| formula | space group | case | method | calculated direct band gap [eV] | experiment |
|---|---|---|---|---|---|
| CdS | P63mc | on the lattice of CdSe | revPBE+D3(BJ) | 1.102 | unstrained CdS (P63mc): band gap 2.5 eV |